Simulation summary

When GaBNAs (space group P-6m2) is calculated with r2SCAN+D3(BJ), the hole effective mass (harmonic mean over directions) is 0.190 m_0.

We ran r2SCAN on Ca4YScSe6 (space group C2/m) and found that its cell volume per atom is 24.4 A^3/atom.

We ran SCAN+rVV10 on Ti3W5 (space group Cmmm) and found that its near-Fermi-level density of states (DOS, window half-width ≈ 0.2 eV) is 1.233 states/eV per atom.

When ordered NbW0.5Mo0.5 (space group F-43m) is calculated with PET-OMAD-S (machine-learned potential) (remark: without LO-TO splitting), the highest phonon wavenumber at q = 0 (without LO–TO splitting) is 244 cm^-1.

We ran vdW-DF-cx on CoTiNi2N (space group P4/mmm) and found that its net magnetization is 0.00 Bohr magnetons per atom.

When ordered SrS0.75Se0.25 (space group Pm-3m) is calculated with mBJ, the hole effective mass (harmonic mean over directions) is 0.644 m_0.

We ran r2SCAN+SOC on ordered Mg0.5Zn0.5Ti (space group P4mm) and found that its ΔE_f is -0.08 eV per atom.

We ran rVV10 on CN6O (space group Pnma) and found that its cell volume per atom is 13.1 A^3/atom. Measurements on it find a volume of 13.58 Å³/atom (150 K, diffraction).

When ordered Al0.5Ga0.5N (space group Cmmm) is calculated with vdW-DF3-opt2, the ΔE_f is -1.03 eV per atom.

We ran HSE06 on HfZrIn (space group P4/nmm) (-3.6% biaxial strain parallel to (110)) and found that its cell volume per atom is 22.0 A^3/atom.

We ran r2SCAN+SOC on Ta2NbIr (space group P4/mmm) and found that its near-Fermi-level density of states (DOS, window half-width ≈ 0.2 eV) is 0.627 states/eV per atom and its Fermi-surface average of v_F is 4.166 10⁵ m/s.

When ordered Zr0.25Ti0.75S2 (space group R-3m) is calculated with r2SCAN, the polycrystalline shear modulus in the Voigt-Reuss-Hill approximation is 33.00 GPa, the aggregate Young's modulus Y (VRH) is 81.54 GPa, the largest normal-mode wavenumber at the simulation cell's Brillouin-zone center is 376.5 cm^-1, the Poisson's ratio ν_H in the Hill approximation is 0.236, the longitudinal wave velocity of the polycrystalline aggregate is 5.393 km/s and the shear sound speed (polycrystalline) is 3.171 km/s.